C5H6CdCl3N3O2 (C2/c): calculated and measured properties

Volume: calculated: r2SCAN+rVV10 12.87 Å³/atom | lab: 13.59 Å³/atom (150 K, diffraction)